{"compound": "ordered Mg0.5Hg0.5S", "space_group": "P-4m2, No. 115", "method": "PBEsol", "lowest optical phonon at the zone centre (negative if imaginary) [cm⁻¹]": 52.91}
{"compound": "wurtzite zinc monoxide", "system": "ε_[0001] = +2%, uniaxial", "method": "PBEsol", "lowest optical phonon at the zone centre (negative if imaginary) [cm⁻¹]": 93.73, "mean lattice thermal conductivity at 300 K [W/(m K)]": 47.96, "lattice thermal conductivity across the c axis at 300 K [W/(m K)]": 45.13, "lattice thermal conductivity along the c axis at 300 K [W/(m K)]": 53.61, "mean lattice thermal conductivity at 300 K with a single isotope of each element [W/(m K)]": 53.13, "experimental value": "unstrained ZnO (P63mc): thermal conductivity = 60 W/(m K) (300 K), thermal conductivity = 54 W/(m K) (single crystal, along c, 300 K); unstrained ZnO (wurtzite, P63mc): thermal conductivity = 60 W/(m K) (in the basal plane)"}